Within r2SCAN+rVV10, orthorhombic potassium tetrathioantimonate is found to have a volume of 28.4 Å³/atom. Experiment gives it a volume of 29.12 Å³/atom (diffraction).

monoclinic K2B3H11 [Cm] was studied in GGA-PBE, where its volume equals 12.2 Å³/atom.